compound	space group	functional	remark	result	experimental value
4H polytype of SiC containing 10^18 B dopant atoms/cm³ after growth at 2025 °C in a 10^−0.5 bar hydrogen ambient with anion share 1	-	our DFT code (r2SCAN)	hydrogen from H2 or its compound with the anion, whichever gives it the lower chemical potential; in holes, at the solubility limit	log10 of the doping limit per cm³ 18.93	-
hexagonal lithium cadmium borate	P-6	r2SCAN+U, scaled to measurement	-	energy of Mn²⁺'s emission from r2SCAN+U 1.78 eV	-
Sr2CuO4	I4/mmm	r2SCAN	-	volume 13.0 Å³ per atom	-
post-aragonite barium carbonate	-	DD-r2SCANH with spin-orbit coupling	-	calculated band gap 8.41 eV	-
monoclinic Tl2CdO2Cl4	C2/m	DD-r2SCANH with spin-orbit coupling	-	calculated band gap 3.48 eV	-
(001) tetragonal zirconium vanadium germanide ZrVGe surface	I4/mmm	RPBE	-	adsorption energy of N by RPBE -0.36 eV	-
WS2 grown at 1100 °C (anion share 0.85) with Nb at a doping level of 10^20.35 cm⁻³	-	our DFT code (r2SCAN)	an upper limit	log10 of the compensating charge per cm³ 12	-
monoclinic strontium thioaluminate	P21	r2SCAN+U, at the ground state's structure	-	estimated depth of Eu²⁺'s 5d level below the conduction band 1.22 eV	-
hexagonal PaCF	P63mc	r2SCAN	-	formation energy -1.98 eV per atom	-
orthorhombic barium nickel germanide BaNiGe	Pnma	r2SCAN	-	volume 26.3 Å³ per atom	volume 25.03 Å³/atom (293 K, diffraction)
monoclinic Ca2(CN2)Cl2	C2/m	G0W0@r2SCAN	-	least direct gap by G0W0 from r2SCAN 7.63 eV; excess of the least direct gap over the band gap by G0W0 from r2SCAN 0.47 eV	-
tetragonal lutetium ruthenium silicide LuRuSi	P4/nmm	r2SCAN	-	formation energy -0.86 eV per atom	-
GaP, doped with 10^17.24 cm⁻³ Zn, grown at 650 °C with anion share 0.5	-	our DFT code (r2SCAN)	an upper limit	log10 of the compensating charge per cm³ 12	-
NbIrSn	Pnma	r2SCAN	-	net magnetic moment 0.00 μB per atom	-
AgReO4	I41/a	r2SCAN	-	volume 13.9 Å³ per atom	volume 14.18 Å³/atom (297 K, diffraction)
hieratite (KSF)	-	an estimate of the light of Eu²⁺ (r2SCAN+U ΔSCF, scaled to measurement, and a learned potential's force constants for a structure that it relaxed and DFT didn't)	-	estimated energy of Eu²⁺'s 5d-4f emission 3.72 eV	-
cubic barium strontium platinum telluride BaSrPtTe	F-43m	r2SCAN+rVV10	-	formation energy -1.22 eV per atom	-
tetragonal disodium molybdate	I-42d	r2SCAN	-	calculated least direct gap 4.86 eV	Na2MoO4 (Fd-3m): optical gap 4.57 eV (absorption edge from [F(R)hv]^2 plot, UV-Vis diffuse reflectance)
osmium (0001) facet at a temperature of 38 °C, a pressure of 100 Pa and a strain of +2%	-	our DFT code (PBE)	counted from water less hydrogen	energy of adsorbed O -0.21 eV	-
rhombohedral potassium actinium telluride KAcTe2	R-3m	r2SCAN+rVV10	-	formation energy -1.76 eV per atom	-
monoclinic rubidium metazirconate	C2/m	r2SCAN	-	density 5.04 g/cm³; energy above competing phases 94 meV/atom; cohesive energy 5.19 eV/atom	-
Heusler Ni2MnGe	Fm-3m	r2SCAN	-	formation energy -0.29 eV per atom	-
tetragonal mercury indium gallium sulfide Hg4In3Ga5S16	I-4	r2SCAN+rVV10	-	formation energy -0.65 eV per atom	-
Zn point defect in the Al2Ga34N36 host	-	VASP (PBE+U)	-	barrier to hole capture 0.0514 eV; luminescence energy 2.51 eV	-